When Bi1 Cs3 (#225) (lattice fixed to that of Cs3Sb) is calculated with mBJ, the harmonic mean of the directional hole effective masses is 0.870 mₑ. We ran DFT-r2SCAN on Mo5 N6 Ti1 (#12) and found that its density of states N(E) averaged over approximately E_F ± 0.4 eV is 0.381 states/eV per atom. When Pb1 Se1 Sn1 Te1 (#123) is calculated with vdW-DF2, the average volume per atom is 35.9 Å³/atom. We ran r2SCAN+D3(BJ)-ATM on K2S3 (Cmc21) (+3% biaxial strain in the (001) plane) (remark: without LO-TO splitting) and found that its top zone-centre optical mode is 460 cm⁻¹. In experiments on Cu1 Ti1 (P4/nmm), the formation enthalpy is -19.2 kJ/mol (powder, high-temperature calorimetry). We ran MACE-MPA-0 (machine-learned potential) on Cu1 Ti1 (#51) and found that its enthalpy of formation is -0.07 eV/atom. We ran DFT-PBE on Si3 Sn1 (#115) (+3% (001) biaxial strain) (remark: without LO-TO splitting) and found that its top zone-centre optical mode is 418 cm⁻¹. We ran rev-vdW-DF2 on Mg2SnSiSb4 (I-4) and found that its enthalpy of formation is -0.07 eV/atom. We ran PBE+D3(BJ) on Al2 As2 Ga1 P1 (#44) and found that its enthalpy of formation is -0.41 eV/atom. We ran MACE-MPA-0 (machine-learned potential) on N2 Ti1 Zr1 (#123) and found that its average volume per atom is 11.1 Å³/atom. We ran HSE03 on a free-standing 2D crystal of S1 Se1 Sn1 (remark: doubtful) and found that its E_vac − E_VBM is 6.42 eV. When VNbO4 (I-4m2) (spins ferromagnetic) is calculated with DFT-PBEsol, the density of states N(E) averaged over approximately E_F ± 0.4 eV is 0.527 states/eV per atom, the spin polarisation near the Fermi level is 86.45 % and the largest atomic spin magnetic moment is 1.330 Bohr magnetons. We ran MACE-MPA-0 (machine-learned potential) on α-MnTe (+1% [1-100] uniaxial strain, lateral dimensions fixed) and found that its strain energy E_s is 0.498 meV atom⁻¹ and its stress along the uniaxial loading direction (positive for tension) is 0.667 GPa. When Ga1 In3 O6 (#6) (+3% [100] uniaxial strain, lateral dimensions fixed) is calculated with HSE06@PBE, the computed energy gap is 2.18 eV. When a sheet of WTe2 is calculated with HSE06@PBE, the computed E_g^dir is 1.839 eV. When B2 MnPt is calculated with DFT (LDA) (remark: not the ground state), the D_calc is 14.77 g/cc, the ⟨d_NN⟩ is 2.633 Å, the cell parameter a is 3.041 Å and the mean bond length between the Pt site and its 8 nearest neighbours is 2.633 Å. When Pb7 Se1 Te6 (#12) (+0.8% (001) biaxial strain) is calculated with DFT-PBEsol, the computed energy gap is 0.51 eV. We ran DFT-PBEsol on Cr2 Si6 W1 (#21) and found that its cell parameter a is 4.473 Å, its b is 7.699 Å, its unit-cell edge length c is 6.406 Å, its D_calc is 6.870 g/cc, its ⟨d_NN⟩ is 2.463 Å and its minimum first-shell coordination distance d_min of W is 2.545 Å. When Fe1 O6 Pb2 Sn1 (#123) is calculated with DFT-PBEsol, the enthalpy of formation is -1.31 eV/atom. When Cd1 Cu1 O6 Sn2 (#146) is calculated with DFT-PBEsol, the DOS(E_F) is 0.360 states/eV per atom, the spin polarisation near the Fermi level is -99.99 % and the largest atomic spin magnetic moment is 0.623 Bohr magnetons. When C2 Si1 Zr1 (#160) (under uniaxial strain of +0.8% in the [0001] direction) is calculated with HSE06@PBE, the computed E_g^dir is 1.803 eV. When NbHfO4 (Cmmm) is calculated with MACE-MPA-0 (machine-learned potential), the bulk modulus K is 210 GPa. We ran GFN1-xTB (tight binding) on Ag2 I3 (#167) and found that its average volume per atom is 32.3 Å³/atom. We ran DFT-PBEsol on pyrite PtP2 and found that its computed E_g^dir is 1.555 eV. We ran DFT-PBEsol on Nb3 Se8 Ta1 (#10) and found that its average volume per atom is 21.2 Å³/atom. When a free-standing 2D crystal of Te2 V1 (uniaxially strained in-plane by +2.25%, normal to a shortest lattice vector) is calculated with DFT (LDA), the largest atomic spin magnetic moment is 0.619 Bohr magnetons. We ran PET-MAD-S 1.6 (machine-learned potential) on wurtzite SiGe (#186) (under uniaxial strain of -0.75% in the [1-100] direction) and found that its average volume per atom is 21.3 Å³/atom. When C1 Ge1 Si6 (#8) (-3.6% (100) biaxial strain) is calculated with DFT-r2SCAN, the cell parameter a is 13.09 Å, the b is 3.530 Å, the unit-cell edge length c is 5.957 Å, the D_calc is 3.068 g/cc, the ⟨d_NN⟩ is 2.110 Å and the minimum first-shell coordination distance d_min of Si is 1.913 Å. We ran HSE06@PBE on a sheet of HfSe2 and found that its computed E_g^dir is 2.464 eV. We ran DFT-PBE on Hg1 Li1 Na1 (#187) and found that its average volume per atom is 23.7 Å³/atom. When In3GaN4 (Pm) (-2% biaxial strain in the (001) plane) is calculated with DFT-PBE, the longest Ga–neighbour distance in the first coordination sphere is 2.034 Å and the relative change in the (001) interplanar spacing is 1.631 %. We ran PBE+D3(BJ) on Se2 V1 (#164) (lattice fixed to that of SnSe2) and found that its density of states N(E) averaged over approximately E_F ± 0.2 eV is 1.191 states/eV per atom, its spin polarisation near the Fermi level is 83.10 % and its largest atomic spin magnetic moment is 1.467 Bohr magnetons. We ran PBE+D3(BJ) on Hf1 Se4 V1 (#10) (-0.75% (100) biaxial strain) and found that its net magnetization is 0.19 Bohr magnetons per atom.